Formula  Symmetry  Case  Functional  Remark  Result  measured
phenacite-type germanium nitride (0001) surface  -  4.6 Å thick layer  SCAN  -  conduction band minimum below the vacuum level 5.70 eV  -
Ag₂PdO₂ (100) surface  Immm, No. 71  10.7 Å thick layer  LAK  doubtful: it includes the strain energy of another functional's geometry  surface energy 1.25 J/m²  -
α′-CoFe  -  -  SevenNet-0 (machine-learned potential)  -  volume 11.5 A^3/atom  volume = 11.66 Å³/atom (diffraction)
YScInN3  I4mm  -  PBEsol  -  lattice constant a 3.309 angstrom; c-axis length 14.01 angstrom  -
lead scandium niobate  Amm2, No. 38  neutral missing O atom (V_O) (next to 1 Nb), 30 atoms per supercell, pure elements as reference  PBEsol  -  formation energy E_f 5.11 eV  -
ordered In₀.₅Ga₀.₅Se  P6̄m2, No. 187  -  PBE+D3(BJ)  -  lattice constant a 3.900 angstrom; c-axis length 16.30 angstrom  -
cubic zirconium carbide  -  -  r2SCAN  -  density of states within about 0.4 eV of the Fermi energy 0.129 states/eV per atom  -
orthorhombic perovskite strontium zirconate  Pnma, No. 62  -  PBE  -  computed max. energy gap near EF 3.870 eV; computed gap between the highest occupied and lowest unoccupied levels 3.870 eV  -
hexagonal cadmium telluride  -  Ga dopant on a Cd site (Ga_Cd), with 5.56% gallium  vdW-DF2  -  computed gap between the highest occupied and lowest unoccupied levels 0.000 eV  -
HfGeSi₂N₄O₂  P1, No. 1  -  PBE  doubtful  CBM effective mass 0.52 m0  -
HfTi2N2O  I4mm  (110) surface, 8.6 Å film  revPBE  doubtful: it includes the strain energy of another functional's geometry  surface energy 0.88 J/m²  -
Nb₂CP MAX phase (112̄0) surface  -  4.9 Å thick layer  PBEsol  -  surface energy 2.66 J/m²  -
titanium dioxide  -  thin (100)-oriented layer, around 9 angstroms thick, outermost oxygen swapped out for sulfur  RPBE  -  conduction band minimum below the vacuum level 5.97 eV  -
Zr₃Si₃N₈  R3, No. 146  neutral missing N atom (V_N) (next to 1 Si), 28-atom supercell  PBEsol  -  displacement d_max of the most displaced host atom 0.518 angstrom  -
CoCuAl₂  P4/mmm, No. 123  Zn dopant on an Al site (Zn_Al), sublattice concentration 1/16  PET-OMat-S (machine-learned potential)  -  ΔE_sub 0.65 eV  -
Si5C4Ge  Cm  N substituting for C (site 4 of 4), 25% N  LDA  -  density of states within about 0.4 eV of the Fermi energy 0.171 states/eV per atom  -
monoclinic lithium metaborate  -  neutral missing Li atom (V_Li), 32 atoms per supercell, pure elements as reference  r²SCAN+rVV10  doubtful: it includes the strain energy of another functional's geometry  formation energy E_f 5.86 eV  -
ZrTa₆C₇  R3̄m, No. 166  Mo dopant on a Ta site (Mo_Ta) (site 1 of 3), with 16.7% molybdenum  r2SCAN  -  density of states within about 0.4 eV of the Fermi energy 0.313 states/eV per atom  -
B2 cobalt aluminide (110) surface  Pm3̄m, No. 221  6.0 Å thick layer  PBE  -  E_vac − EF 4.65 eV  -
Sr-åkermanite (Sr2MgSi2O7)  P-421m  -  RPBE  doubtful: it includes the strain energy of another functional's geometry  formation energy from the elements -2.76 eV per atom  formation enthalpy = -921.74 kcal/mol (298 K)
ordered Mg₀.₇₅Cd₀.₂₅  P6₃/mmc, No. 194  neutral interstitial C (Cᵢ), 24-atom supercell  PBE  doubtful  density of states within about 0.4 eV of the Fermi energy 0.392 states/eV per atom  -
ordered Hf₀.₅Zr₀.₅O₂ (100) surface  I4̄m2, No. 119  6.0 Å thick layer  PBEsol  -  surface energy 1.04 J/m²  -
ordered Ge₀.₅Si₀.₅O₂ (001) surface  P2₁/c, No. 14  9.4 Å thick layer  PBE  -  mean NN distance 1.738 angstrom; slab thickness between the outermost nuclei 8.884 angstrom; minimum interatomic distance 1.641 angstrom  -
Mg₄InSb  R3̄m, No. 166  -  MACE-MPA-0 (machine-learned potential)  -  formation energy from the elements -0.15 eV per atom  -
magnesium oxide (110) surface  -  7.4 Å thick layer  PBEsol  -  conduction band minimum below the vacuum level 2.72 eV  MgO (rocksalt, Fm-3m): electron affinity = 0.85 eV (300 K)
Ga2PAs  P3m1  (11-20) surface, 7.8 Å film  PBEsol  -  ionization potential (IP) 5.36 eV  -
NiMn (101̄0) surface  R3̄m, No. 166  7.7 Å thick layer  r2SCAN  doubtful  E_vac − EF 4.63 eV  -
ordered Sn₀.₀₅Ge₀.₀₅Si₀.₉  Cm, No. 8  -  r2SCAN  -  computed VBM–CBM gap 0.36 eV  -
TaMoS₂Se₂  P6̄m2, No. 187  P dopant on a S site (P_S), sublattice concentration 1/8  r²SCAN+D3(BJ)  -  lattice constant a 3.320 angstrom; c-axis length 12.54 angstrom; average distance from the dopant site to its 3 nearest neighbors 2.446 angstrom; lattice volume change on a per-atom basis 0.141 %  -
HfTi3S7O  Amm2  -  PBE  doubtful: the cell and its end members may not have kept one structure  alloy formation enthalpy from the Cmmm parent compounds HfTi₃O₈ and HfTi₃S₈ 56.48 meV atom⁻¹  -
indium monotelluride  -  two-dimensional structure  PBEsol  -  conduction band minimum below the vacuum level 3.86 eV  -
Sc₂LaAlO₆  R3, No. 146  Ga dopant on an Al site (Ga_Al), sublattice concentration 1/4  WC  doubtful: it includes the strain energy of another functional's geometry  ΔE_sub 2.79 eV  -